According to PBE+D3(BJ), CdI2-type TiBr2 (at the lattice parameters of TiTe2) has a density of states within about 0.2 eV of the Fermi level of 1.120 states/eV per atom, a mean Fermi velocity of 2.448 10⁵ m/s, a Drude plasma energy (mean over directions) of 3.200 eV, a Drude plasma energy (in the basal plane) of 3.897 eV, a resistivity times mean free path, ρλ (mean over directions) of 15.41 10⁻¹⁶ Ω m² and a resistivity times mean free path, ρλ (in the basal plane) of 10.45 10⁻¹⁶ Ω m². At the PET-MAD-S 1.6 (machine-learned potential) level, La2AgInSb4 (#115) shows an elastic constant C11 of 81.30 GPa, an elastic constant C12 of 40.85 GPa, an elastic constant C13 of 36.91 GPa, an elastic constant C33 of 66.92 GPa and an elastic constant C44 of -42.92 GPa. According to HSE06@PBE, HfSnSi2O8 (#119) (+4.5% shear deformation between [100] and [001]) has a calculated band gap of 4.4 eV. According to LDA, Bi2WO6 (#41) has a volume of 13 Å³/atom. In the lab, Bi2WO6 (Pca21) shows a volume of 13.55 Å³/atom (diffraction). At the PBEsol level, K2NiF4-type K2MgF4 shows a shear modulus (Hill average) of 27.93 GPa, a Young's modulus (Hill average) of 70.84 GPa, an elastic constant C11 of 101.3 GPa, an elastic constant C12 of 25.64 GPa and an elastic constant C13 of 28.04 GPa. According to LDA, InGaNAs (#160) (+2% (11-20) biaxial strain) has a lattice constant c of 19.96 Å, a density of 6.160 g/cm³, a mean distance to the nearest neighbour of 2.217 Å, a shortest distance from As to its first shell of neighbours of 2.521 Å, a longest distance from As to its first shell of neighbours of 2.553 Å and a strain normal to the (11-20) plane of -2.757 %. At the PBEsol level, IrPt3Si4 (#6) shows an energy of formation of -0.8 eV/atom. According to PBEsol, VRe3P4 (#25) (remark: doubtful: it includes the strain energy of another functional's geometry) has an energy of formation of -0.4 eV/atom. At the PBE level, orthorhombic BaI2 (#62) shows a volume of 44 Å³/atom. In experiments on it, the volume is 42.18 Å³/atom (diffraction). According to PBEsol, FeNiN (P4/mmm) (+1.5% biaxial strain in the (001) plane) has a volume of 10 Å³/atom. According to r²SCAN+rVV10, SiC (P-6m2) (-2% uniaxial strain along [1-100]) has a lattice constant a of 3.038 Å, a lattice constant c of 6.827 Å, a density of 2.408 g/cm³, a mean distance to the nearest neighbour of 1.759 Å, a shortest distance from C to its first shell of neighbours of 1.758 Å and a longest distance from C to its first shell of neighbours of 1.770 Å. Experimentally, unstrained SiC (phase not stated) has a density of 3160 kg/m³ (293 K, high purity). At the PET-OMAD-S (machine-learned potential) level, ordered Al0.25Ga0.75P (#215) (-1.5% (001) biaxial strain) shows an energy relative to the unstrained cell of 3.467 meV/atom and a mean in-plane stress, positive in tension of -1.867 GPa. At the PBE level, SnP3 (#166) (at a pressure of 2 GPa) (remark: without LO-TO splitting) shows a top optical phonon of 389 cm-1. At the rVV10 level, CuH4CoO4 (#2) (under uniaxial strain of -0.8% in the [100] direction) shows a lattice constant a of 3.276 Å, a lattice constant b of 4.627 Å, a lattice constant c of 5.515 Å, a density of 3.826 g/cm³, a mean distance to the nearest neighbour of 1.188 Å and a shortest distance from Cu to its first shell of neighbours of 1.996 Å. According to PET-OMat-S+D3(BJ) (machine-learned potential), ordered In0.75Ga0.25Se (#156) (under uniaxial strain of +1.2% in the [1-100] direction) has an energy relative to the unstrained cell of 0.682 meV/atom and a uniaxial stress, positive in tension of 0.667 GPa. At the PET-OMat-S (machine-learned potential) level, half-Heusler ThPtSn shows a shear modulus (Hill average) of 42.37 GPa, a Young's modulus (Hill average) of 112.7 GPa, an elastic constant C11 of 185.2 GPa, an elastic constant C12 of 73.32 GPa, an elastic constant C44 of 35.13 GPa and a Poisson's ratio (Hill average) of 0.330.